DFT results

1. Mg4O5Zn in I4/mmm, -1.2% biaxial strain in the (001) plane: r2SCAN meta-GGA calculated electronic band gap 3.5 eV
2. Ca3AlO in Pm-3m, +0.5% uniaxial strain along [110]: DFT (PBEsol) (remark: doubtful: the k-mesh, or the interpolation on it, may be too coarse) cell volume per atom 22 Å³/atom
3. In2Mn3Ti6Tl in Cmmm: DFT-LDA calculated electronic band gap 0.0 eV
4. rhombohedral BiAlO3 in R3c: PBEsol0 calculated electronic band gap 4.7 eV
5. MoTaW6 in Cmmm: DFT (PBEsol) cell volume per atom 16 Å³/atom
6. Ag3AlSr2 in Cm: DFT (PBEsol) electrical resistivity at 300 K 35 micro-ohm cm
7. CdPb2Se2Te in P-3m1: DFT (PBEsol) Debye temperature (elastic) 179.7 K
8. Ga2AlN2As in P3m1: DFT (PBEsol) Debye temperature (elastic) 423.6 K
9. Ba2CdO3 in Immm: DFT (PBEsol) formation energy -2.0 eV per atom
10. NTi6 in P-31m: PBEsol+DMFT largest screened d-shell local moment in the paramagnetic phase 0.127 μB, largest instantaneous d-electron local moment 1.635 μB, effective mass enhancement 1.237
11. B2C2Lu in P4/mbm: r2SCAN meta-GGA cell volume per atom 10 Å³/atom; vs measured: volume 9.76 Å³/atom (diffraction)
12. GaOSc3 in Pmmm: rev-vdW-DF2 cell volume per atom 17 Å³/atom
13. ClCsI3KPd in Pm: r2SCAN meta-GGA effective mass of electrons 0.74 m_e
14. Mg5CdHfO8 in Immm: HLE16 effective mass of electrons 0.42 m_e
15. K2Li4PSb in Pmm2: r2SCAN meta-GGA (remark: without LO-TO splitting) maximum zone-center phonon frequency (no LO-TO splitting) 455 cm^-1
16. NiSn in P63/mmc, +0.75% uniaxial strain along [0001]: HSEsol density of electronic states g(E) within roughly 0.2 eV on either side of the Fermi level 0.384 states/eV per atom, avg. Fermi velocity v_F 9.573 10⁵ m/s, E(ε) − E(0) 0.407 meV per atom, σ (uniaxial, tension positive) 1.146 GPa
17. NiRhF6 in R-3, on the lattice of ZnRhF6: DFT (PBEsol) minimum optical phonon frequency ω_min at the Γ point (imaginary modes negative) 118.7 cm^-1
18. BeAg2TiSe4 in I-4: HSE06 hybrid DFT calculated direct band gap 2.322 eV
19. CuGeP2 in I-42d, -1% biaxial strain in the (001) plane: HSE06 hybrid DFT calculated electronic band gap 0.0 eV
20. Al2CoCu in P4/mmm: PET-OMat-S (machine-learned potential) minimum optical phonon frequency ω_min at the Γ point (imaginary modes negative) 100.9 cm^-1
21. O2P2S in P-3m1: r2SCAN meta-GGA cell volume per atom 16 Å³/atom
22. Mg3Zn3S2Se2Te2 in C2: DFT (PBEsol) effective mass of electrons 0.15 m_e
23. CaTi2O4-type Al2MgO4, +1% uniaxial strain along [001], other dimensions held: DFT (PBEsol) minimum optical phonon frequency ω_min at the Γ point (imaginary modes negative) 111.9 cm^-1, one-third of the trace of the high-frequency dielectric tensor 3.340, n_∞ (orientational average) 1.828; vs measured: unstrained Al2MgO4 (Fd-3m): electronic permittivity 2.96 (square of refractive index); unstrained Al2MgO4 (spinel, Fd-3m): refractive index 1.72 (visible light)
24. Hf2PtPd in P4/mmm: r2SCAN meta-GGA formation energy -0.8 eV per atom